Cd3Mn3Se4Te2 (P3m1); DFT-r2SCAN (remark: not the ground state); computed E_gap: 0.19 eV
OsSmGe3 (I4mm); DFT-PBEsol; computed E_gap: 0.00 eV
AsTe (I4/mmm); HSEsol; computed E_gap: 0.00 eV
full-Heusler SnCo2Fe; r²SCAN+rVV10; computed E_gap: 0.00 eV
TiMo (Amm2); DFT-HSE06; computed E_gap: 0.00 eV
TaBa2RbO5 (Immm), +1.6% (010) biaxial strain; evGW0@PBEsol; computed E_gap: 4.68 eV
InSbO3 (Pna2_1); DFT-HSE06; computed E_gap: 3.31 eV
ordered InSe0.25S0.75 (Cm), ε_biax = +1% in the (100) plane, all other strains zero; vdW-DF3-opt2; computed E_gap: 0.39 eV
Ni2ZrAs2 (I4/mmm); DFT-HSE06; computed E_gap: 0.00 eV
MgHgTe2 (P-4m2); GW (G0W0 from r²SCAN); computed E_gap: 1.47 eV
Ga2Se2Te (I4_1md), +4.5% (100) biaxial strain; B1WC; computed E_gap: 2.12 eV
WRb2O2F4 (C2/m); r²SCAN0+SOC; computed E_gap: 5.32 eV
GeHfO3 (R3m); M05; computed E_gap: 5.82 eV
SnNi (P2_13); DFT-HSE06; computed E_gap: 0.00 eV
Ti3Ru (P4/mmm); DFT-r2SCAN; computed E_gap: 0.00 eV
Hg4TeS3 (P-43m); DFT-HSE06; computed E_gap: 0.18 eV
Al4NP3 (Amm2), P = 4 GPa; DFT-HSE06; computed E_gap: 0.45 eV
AlPt2MgBa (I-4m2); TM; computed E_gap: 0.00 eV
Hf2RhAl3 (R-3m); OFR2; computed E_gap: 0.00 eV
Ge2S2SeTe (P3m1); DFT-HSE06; computed E_gap: 0.00 eV
magnesium metasilicate post-perovskite, under +2.25% shear between [010] and [100]; DFT-HSE06; computed E_gap: 7.09 eV [lab value: unstrained MgSiO3 (enstatite, Pbca): band gap = 8.8 eV (300 K, normal-incidence specular reflectance)]
barium zirconium oxide (I4/mcm), -1.5% (001) biaxial strain; DSH; computed E_gap: 6.06 eV [lab value: unstrained BaZrO3 (Pm-3m): band gap = 4.93 eV (powder, diffuse reflectance)]
Al2NP (Pmn2_1), P = 3 GPa; DFT-HSE06; computed E_gap: 1.10 eV
merenskyite (palladium ditelluride), +2% strain applied along the [11-20] axis; rev-vdW-DF2; computed E_gap: 0.00 eV [lab value: unstrained PdTe2 (P-3m1): band gap = 0 eV (a metal, no gap)]
Ti3AsN2 (P6_3/mmc); DFT-PBEsol; computed E_gap: 0.00 eV
IrV2Ti2 (I4/mmm); GAM; computed E_gap: 0.00 eV
α-iron disilicide, +2% strain applied along the [001] axis; DFT-HSE06; computed E_gap: 0.00 eV [lab value: unstrained FeSi2 (beta (orthorhombic), Cmce): band gap = 0.81 eV (single crystal, 70 K, optical transmission)]
HfSnSi2O8 (P2/m), same cell size and shape as SnGeSi2O8; PBE0; computed E_gap: 4.67 eV
ZnGaAsS (R3m), +2.25% biaxial strain in the (0001) plane, other dimensions held; DFT-PBEsol; computed E_gap: 0.75 eV
TiClI3 (P6_3mc), P = 1.5 GPa; r²SCANh; computed E_gap: 2.52 eV
Cd4S3Te (Cm); HSEsol+SOC; computed E_gap: 1.13 eV
GaIn2N3 (Pm); DFT-HSE06; computed E_gap: 1.01 eV